Formula  Symmetry  measured  Method  Calculated band gap [eV]
SrPd(CN)4  I4/m, no. 87  -  r2SCAN+rVV10  4.3
SrCu7Mn4AlGe3Se16  P1  -  DFT-HSE06  1.4
Na3ScIr2Te6  C2/m, no. 12  -  DFT-HSE06  1.3
WTe2  R3m, no. 160  WTe2 (6-layer polytype, Pmn21): band gap = 0.03 eV (film, doped, 2 layers, 10 K, ARPES)  r2SCAN+D4  1.1